compound  symmetry  case  functional  result  measured
Na2TlInBr4  P2/m  P2/m order with 46% unlike pairs  HSE06 hybrid DFT  calculated energy band gap 3.18 eV  -
CaSnO3 (calcium stannate)  R-3  -  rigid-ion Morse (force field)  K0 137 GPa  CaSnO3 (Pnma): bulk modulus 163 GPa (high-pressure diffraction)